1. monoclinic MgZr₃Ir₂NiAlGa (Pm, No. 6): GGA-PBEsol formation energy -0.70 eV/atom
2. tetragonal Cs₂AgCl₇(010) surface (I4/mmm, No. 139), 11.3 Å slab: HISS ionization energy 8.06 eV
3. orthorhombic cesium octahydridotriborate (Cmcm, No. 63): HSE lattice constant a 7.529 Å, lattice constant b 8.707 Å, lattice constant c 8.944 Å
4. WMo (P4/nmm), (100) surface, 8.9 Å film: r²SCAN work function 4.76 eV
5. tetragonal Ta₃S₂ (I4/mmm, No. 139): r²SCAN+D3(BJ) volume 17.0 Å³/atom; vs experimental value: Ta3S2 (Aem2): volume 18.05 Å³/atom (diffraction)
6. HfV2Ga4 (I4/mmm), (101) surface, 12.0 Å film: r²SCAN+D3(BJ)-ATM+SOC work function 4.68 eV
7. tetragonal HfNi₂Si₂ (I4/mmm, No. 139), cadmium dopant on a hafnium site (Cd(Hf)), site fraction 1/5: DFT-LDA density of states within about 0.4 eV of the Fermi level 0.516 states/eV per atom
8. B20 nickel monosilicide(001) surface, 11.2 Å slab: MACE-MPA-0 (machine-learned potential) surface energy 1.24 J/m2
9. monoclinic PdAgCu₄Sn₂ (Pm, No. 6), neutral palladium on the silver site (Pd(Ag)), 32-atom supercell, elemental reference states: HSE (remark: doubtful: it includes the strain energy of another functional's geometry) formation energy -1.15 eV
10. cubic AgTeCl₆ (Fm3̄m, No. 225): r²SCAN density of states within about 0.4 eV of the Fermi level 0.141 states/eV per atom
11. tetragonal Na₂CdSiSe₄(001) surface (I4̄2m, No. 121), 9.9 Å slab: DFT-LDA electron affinity 5.68 eV
12. tetragonal Ba₅S₄Te (I4/m, No. 87): r²SCAN volume 35.3 Å³/atom
13. trigonal Ac₂S₂Te (P3̄m1, No. 164): HSE calculated smallest direct gap 3.385 eV, hole mass (harmonic mean over directions) 0.515 m_e
14. monoclinic SrGe₂I₆ (C2/m, No. 12): r²SCAN+rVV10 mean electron effective mass 0.47 m_e
15. tetragonal MgCd₄Se₅(100) surface (I4̄, No. 82), 9.6 Å slab: HSE electron affinity 4.44 eV
16. tetragonal ScSbO₄ (I4₁md, No. 109), neutral vacant scandium site (Vac(Sc)), cell size N_atoms = 24: MS-B86bl net spin moment of the cell 3 μB, largest spin moment on one atom 0.682 μB
17. VPtSe3Te (Pm), sheet, 1 layer: HSE03 largest spin moment on one atom 1.395 μB
18. tetragonal Cs₂SrMgBi₂ (P4̄m2, No. 115), lithium dopant on a magnesium site (Li(Mg)), site fraction 1/4: r²SCAN lattice constant a 5.441 Å, lattice constant c 9.093 Å, mean distance from the doped site to its 4 nearest neighbours 3.340 Å, change in volume per atom 0.886 %
19. double perovskite strontium aluminum tantalate, hydrogen dopant on an oxygen site (H(O)), site fraction 1/24: HSE (remark: doubtful: it includes the strain energy of another functional's geometry) substitution energy 6.09 eV
20. tetragonal BaGa₂Ge₂(100) surface (I4/mmm, No. 139), 8.9 Å slab: GGA-PBEsol density of states within about 0.2 eV of the Fermi level 0.404 states/eV per atom
21. tetragonal Zr₂AuAg (I4/mmm, No. 139): r²SCAN formation energy -0.27 eV/atom
22. orthorhombic K₂AuCoO₄(010) surface (Amm2, No. 38), 6.6 Å slab: HSE electron affinity 2.05 eV
23. tetragonal Ga₂AsSb(110) surface (I4̄2d, No. 122), 4.2 Å slab: TASK ionization energy 5.21 eV
24. SrCd2As2 (P-3m1), Li substituting for Cd, 1 in 12: GGA-PBEsol (remark: doubtful) substitution energy -0.52 eV